Task: estimate the GW (G0W0@r2SCAN) result for monoclinic As$_2$SeS$_2$ (space group P2$_1$/c, #14) (start: r²SCAN).
Answer: computed band gap 2.0 eV
As measured, As2SeS2 (amorphous) has an optical gap of 1.79 eV (298 K, glass; edge at 15% transmission, 0.178 cm thick (absorption about 8 cm-1), optical transmission).

Task: estimate the hybrid DFT (HSE06) result for CdGa2GeO6 (space group R3).
Answer: computed band gap 3.6 eV

Task: estimate the hybrid DFT (HSE06) result for rhombohedral bismuth ferrite.
Answer: computed band gap 3.4 eV

Q: What does r2SCANh give for monoclinic ZnCu$_{16}$Sr$_7$O$_{24}$ (space group Cm, #8)?
A: The computed band gap is 2.3 eV.

Q: What does hybrid DFT (HSE06) give for triclinic W$_7$Ba$_8$N$_{24}$S (space group P1, #1)?
A: The computed band gap is 2.2 eV.

Task: estimate the hybrid DFT (HSE06) result for tetragonal Zn$_4$CsP$_3$ (space group P4/mmm, #123).
Answer: computed band gap 0.9 eV

Q: What does hybrid DFT (HSE06) give for rhombohedral KNbO3 (space group R3m)?
A: The computed band gap is 3.6 eV.

Q: What does DFT (r2SCAN) give for tetragonal V$_5$Ge$_3$ (space group I4/mcm, #140)?
A: The computed band gap is 0.0 eV.
When it is measured, the band gap is 0 eV (metallic, no gap).

Task: estimate the hybrid DFT (HSE06) result for luzonite-type Ga$_3$InN$_4$.
Answer: computed band gap 2.2 eV
As measured, In0.25Ga0.75N (alloy, wurtzite, P63mc) has a band gap of 2.71 eV (film, spectroscopic ellipsometry).

Q: What does hybrid DFT (HSE06) give for monoclinic yttrium sesquichloride (space group C2/m, #12)?
A: The computed band gap is 1.2 eV.
In the lab, Y2Cl3 (C2/m) shows an optical gap of 1.14 eV (at room temperature, from optical reflectance, on a pressed powder).

Task: estimate the DD-r2SCANH with spin-orbit coupling result for SrTi2O5 (space group C2).
Answer: computed band gap 4.2 eV

Task: estimate the r2SCANh result for triclinic Cd$_{15}$Mg$_8$SrS$_{24}$ (space group P1, #1).
Answer: computed band gap 3.1 eV

Task: estimate the hybrid DFT (HSE06) result for orthorhombic YLaTe$_3$ (space group Fddd, #70).
Answer: computed band gap 1.3 eV

Q: What does hybrid DFT (HSE06) give for triclinic Zr$_7$PdO$_{16}$ (space group P1, #1)?
A: The computed band gap is 3.2 eV.

Task: estimate the hybrid DFT (HSE06) result for monoclinic Nb$_7$CrBa$_8$O$_{28}$ (space group Cm, #8).
Answer: computed band gap 2.6 eV

Q: What does hybrid DFT (HSE06) give for orthorhombic P$_4$Se$_3$S$_3$ (space group Pmc2$_1$, #26)?
A: The computed band gap is 0.8 eV.

Q: What does r2SCAN+rVV10 give for monoclinic OsTh$_2$Sb (space group P2$_1$/m, #11)?
A: The computed band gap is 0.0 eV.

Task: estimate the G0W0 with spin-orbit coupling result for monoclinic In$_7$BiSe$_{20}$ (space group Cm, #8).
Answer: computed band gap 1.6 eV

Q: What does r2SCANh give for monoclinic Ca$_7$SrGe$_{16}$O$_{40}$ (space group Cm, #8)?
A: The computed band gap is 4.7 eV.

Task: estimate the hybrid DFT (HSE06) result for Cs2HgTe (space group Fm-3m).
Answer: computed band gap 2.4 eV

Q: What does DFT (r2SCAN) give for CuZn2GaS4 (space group I-4)?
A: The computed band gap is 1.6 eV.

Task: estimate the hybrid DFT (HSE06) result for tetragonal Bi$_{16}$O$_{25}$ (space group I$\bar{4}$2m, #121).
Answer: computed band gap 0.6 eV

Task: estimate the GW (G0W0@r2SCAN) result for aluminate sodalite Al$_6$Sr$_4$O$_{12}$Se (start: r²SCAN).
Answer: computed band gap 5.4 eV

Q: What does hybrid DFT (HSE06) give for rhombohedral GaHgSbTe (space group R3m, #160)?
A: The computed band gap is 0.1 eV.

Q: What does HSEsol give for rhombohedral Y$_3$SbO$_6$ (space group R3, #146)?
A: The computed band gap is 3.6 eV.

Task: estimate the DD-r2SCANH with spin-orbit coupling result for monoclinic Zn$_3$Ba$_2$F$_{10}$ (space group C2/m, #12).
Answer: computed band gap 10.1 eV

Task: estimate the r2SCAN0 result for monoclinic TcY$_8$Si$_7$O$_{28}$ (space group Cm, #8).
Answer: computed band gap 3.6 eV

Task: estimate the DD-r2SCANH with spin-orbit coupling result for tetragonal SnZnLi$_2$S$_4$ (space group I$\bar{4}$, #82).
Answer: computed band gap 4.0 eV
Measurements on SnZnLi2S4 (Pc) find a band gap of 2.87 eV (powder, diffuse reflectance).

Q: What does DD-RSH-CAM with spin-orbit coupling give for monoclinic MgBi$_2$O$_4$ (space group C2/m, #12)?
A: The computed band gap is 3.9 eV.

Q: What does DFT (r2SCAN) give for CsRh2As2 (space group I4/mmm)?
A: The computed band gap is 0.0 eV.

Q: What does HSEsol give for monoclinic BaAs$_2$S$_4$ (space group Cc, #9)?
A: The computed band gap is 2.8 eV.

Task: estimate the hybrid DFT (HSE06) result for SrNb2O6 (space group C2/c).
Answer: computed band gap 4.7 eV
As measured, SrNb2O6 (P21/c) has a band gap of 4.18 eV (powder, UV-vis diffuse reflectance absorption edge).